Computed values

Q: What does r2SCAN give for VLa$_2$NaO$_6$ [C2/m]?
A: The net spin moment is 0.0 μB/atom.

Q: What does PBE give for Ni$_3$Sb [Pmmn] (-1% [001] uniaxial strain)?
A: The mean density of states in a window of roughly ±0.2 eV centred on E$_F$ is 0.777 states/eV per atom, the strain-induced change in total energy is 0.656 meV atom⁻¹ and the applied uniaxial stress (σ > 0 for tension) is -1.377 GPa.

Q: What does PBE give for a two-dimensional structure of HfSrS$_6$?
A: The mean density of states in a window of roughly ±0.2 eV centred on E$_F$ is 0.330 states/eV per atom.

Q: What does PBEsol give for AlBN$_2$ [P3m1] ((0001) plane strained biaxially by +1%)?
A: The static dielectric constant κ is 11.

Task: estimate the MACE-MPA-0 (machine-learned potential) result for trigonal CuMgO6Zn4 [P3m1, No. 156] (+3% biaxial strain in the (0001) plane, other dimensions held).
Answer: strain-induced change in total energy 18.95 meV atom⁻¹ and mean biaxial stress (tension positive) 7.662 GPa

Q: What does PBE give for Bi2RuFeO6 [Cm]?
A: The mean density of states in a window of roughly ±0.2 eV centred on E$_F$ is 0.535 states/eV per atom, the DOS spin polarization near E$_F$ is -71.76 % and the max. atomic spin moment m$_s$ is 3.743 μ_B.

Task: estimate the PBE+U result for Sn$_2$Ni$_4$Gd [P4$_2$/mnm].
Answer: net spin moment 0.0 μB/atom

As measured, AlTa3 (phase not stated) has a formation enthalpy of -37.2 kJ/mol (298 K, Knudsen effusion mass spectrometry).
Task: estimate the PBEsol result for AlTa$_3$ [Pm$\bar{3}$n].
Answer: formation energy -0.1 eV/atom

Q: What does r2SCAN give for a two-dimensional structure of HfSTe (biaxial strain ε$_∥$ = +1.5%) (remark: doubtful)?
A: The E$_{vac}$ − E$_{VBM}$ is 5.9 eV.

Q: What does rev-vdW-DF2 give for GaAlB2N4 [P3m1]?
A: The theoretical bandgap is 0.0 eV.

Measurements on Mo0.25W0.75S2 (alloy, P63/mmc) find an optical gap of 1.9 eV (1 layer, reflectance contrast at room temperature).
Q: What does PBE+D3(BJ) give for MoW$_3$S$_8$ [Pmm2] (-1.5% biaxial (010) strain at constant perpendicular cell length)?
A: The theoretical bandgap is 0.8 eV.

As measured, Co12TbB6 (R-3m) has a = 9.454 Å (SrNi12B6 type, 298 K).
Task: estimate the PBE result for Co$_{12}$TbB$_6$ [R$\bar{3}$m].
Answer: cell parameter a 9.383 angstrom and c-axis lattice parameter 7.400 angstrom

When GaAs (F-43m) is measured, the Debye temperature is 347 K (calorimetric, heat capacity from 1 to 30 K).
Q: What does CHGNet 0.3.0 (machine-learned potential) give for gallium arsenide [P6$_3$/mmc]?
A: The Debye temperature (elastic) is 123.4 K.

Measurements on Li (R-3m) find a volume of 21.06 Å³/atom (20 K, diffraction).
Q: What does MEAM (force field) give for 9R lithium [R$\bar{3}$m]?
A: The V/N is 21 A^3/atom.

Q: What does PBE give for SnZr$_2$Sr$_3$O$_9$ [P4/mmm] (cell parameters taken from Sr$_3$Ti$_2$SnO$_9$)?
A: The conduction-band effective mass is 0.50 m₀.

Q: What does optB88-vdW give for Zn$_5$S$_4$Se [I$\bar{4}$m2] ((001) plane strained biaxially by -2.4%)?
A: The harmonic mean of the directional hole effective masses is 0.363 m₀, the strain-induced change in total energy is 6.346 meV atom⁻¹ and the mean biaxial stress (tension positive) is -2.078 GPa.

Q: What does PBEsol+D3 give for AlInSb$_2$ [R3m]?
A: The softest optical mode frequency at q = 0 (negative if unstable) is 37.82 1/cm.

When HoB2 (P6/mmm) is measured, the volume is 11.85 Å³/atom (diffraction).
Q: What does PBE+U give for holmium diboride [P6/mmm]?
A: The V/N is 12 A^3/atom.

Q: What does LDA give for Zn$_6$HgMgS$_8$ [P3m1]?
A: The harmonic mean of the directional hole effective masses is 0.494 m₀.

Q: What does PBEsol give for SiSn [I$\bar{4}$m2]?
A: The V/N is 21 A^3/atom.

Q: What does HSE06 give for SrCo3O4 [Pm-3m]?
A: The max. atomic spin moment m$_s$ is 2.732 μ_B.

Task: estimate the PET-MAD-S 1.6 (machine-learned potential) result for Fe$_3$RuC$_4$ [R3] (shear strain of +3.38% between the [11$\bar{2}$0] and [1$\bar{1}$00] directions).
Answer: strain-induced change in total energy 3.571 meV atom⁻¹ and shear component of the stress tensor 3.867 GPa

Q: What does r2SCAN give for mercury(I) oxide [Pn$\bar{3}$m] (cell parameters taken from Ag$_2$O)?
A: The mean density of states in a window of roughly ±0.2 eV centred on E$_F$ is 0.359 states/eV per atom.

Experiment gives VNaPO5 (P21/c) a volume of 11.10 Å³/atom (293 K, diffraction).
Task: estimate the PBEsol result for VNaPO$_5$ [C2/c] (alternating spin-up and spin-down (001) planes).
Answer: V/N 11 A^3/atom

Q: What does LDA give for VSnS4 [P-3m1] (-2% uniaxial strain along [1-100])?
A: The V/N is 19 A^3/atom.

Task: estimate the WC result for RuSr$_2$O$_2$S$_2$ [I4/mmm] ((110) plane strained biaxially by +1.5%).
Answer: theoretical bandgap 0.0 eV

Task: estimate the PBE result for Sn$_3$ZrS$_8$ [R$\bar{3}$m] ((0001) plane strained biaxially by +0.75%).
Answer: V/N 25 A^3/atom

Q: What does PBE+rVV10L give for InNaO [P4/mmm] (+2.4% biaxial strain in the (001) plane)?
A: The theoretical bandgap is 0.0 eV.

Q: What does PBE give for Ba2PbHfO6 [P4/mmm] (remark: without LO-TO splitting)?
A: The ω$_{max}$(Γ) is 691 1/cm.

Q: What does HSE06@PBE give for GeSi$_2$O$_6$ [C222] (+3% [001] uniaxial strain)?
A: The theoretical bandgap is 6.6 eV.

Q: What does LDA give for Pb2InVO6 [Pmm2] (+2% biaxial strain in the (001) plane)?
A: The strain-induced change in total energy is 5.530 meV atom⁻¹ and the mean biaxial stress (tension positive) is 3.052 GPa.

Q: What does PBE give for NbSiC2 [P63mc] (-2.4% uniaxial strain along [11-20], other dimensions held)?
A: The ⟨d$_{NN}$⟩ is 1.947 angstrom, the minimum first-shell distance around Si is 1.901 angstrom and the maximum distance from Si to its first-shell neighbors is 1.947 angstrom.